First-principles data

According to HSE06, ScCuS2 (scandium copper sulfide) (R-3m, #166) has a V/N of 22 Å^3/atom. As measured, ScCuS2 (P3m1) has a volume of 18.40 Å³/atom (diffraction).